Computed values

r2SCAN with spin-orbit coupling run on Na₂ZnPb (Cmcm) finished: inversion energy by r2SCAN (negative if inverted) = -0.01 eV
DFT (LDA) run on C15 YPt₂, compare: structure finished: volume in LDA = 17.86 Å³ per atom, formation energy in LDA = -1.134 eV per atom; vs measured: volume 18.34 Å³/atom (diffraction)
r2SCAN, an upper bound run on YF₃ (Cmcm) finished: depth of the polar well = 0.0 meV per atom, barrier to reversing the polarisation = 0.0 meV per atom
r2SCAN+rVV10 run on CaBe₂BN₃ (Amm2) finished: net magnetic moment = 0.00 μB/atom
r2SCAN+rVV10 run on CuCNO (Cmcm) finished: volume = 12.4 Å³/atom
DFT-PBEsol run on Ba₂MgMoN₄ (P3₁21) finished: calculated least direct gap = 2.32 eV
an optimally tuned hybrid (PBE-based, with a spin-orbit correction) run on ScInBr₆ (R3) finished: calculated excess of the least direct gap over the band gap, by the optimally tuned hybrid = 0.00 eV
r2SCAN with independent particles and HSE06's gap run on CdSnP₂ chalcopyrite, gap: HSE06, wavelength: 589, thickness: 500 finished: electronic permittivity by independent particles = 10.00; vs measured: electronic permittivity 10 (chalcopyrite, 300 K, unpolarized, infrared)
a learned potential, at 300 K with vibrations, on a structure that the potential relaxed and DFT didn't run on Mg₄Ir₇Sb₆ (Im3̄m) finished: volume at 300 K with vibrations by a learned potential = 18.09 Å³ per atom
DFT-r2SCAN run on Ba₈Hf₇TiO₂₄ (C2/m) finished: volume = 14.3 Å³/atom
at 1064 nm, r2SCAN carried to HSE06's gap by Miller's rule run on HBO₂ (P1), wavelength: 1064 finished: largest phase-matched effective d at 1064 nm = 1.02 pm/V, phase-matched d²/n³ at 1064 nm = 0.26 pm²/V², powder's d at 1064 nm = 0.92 pm/V, largest d for like polarisations at 1064 nm = 1.68 pm/V
PBEsol with the coupling to phonons run on In₂Pb₄Sn (I4/mmm) finished: Sommerfeld coefficient γ = 18.18 mJ/(mol K²)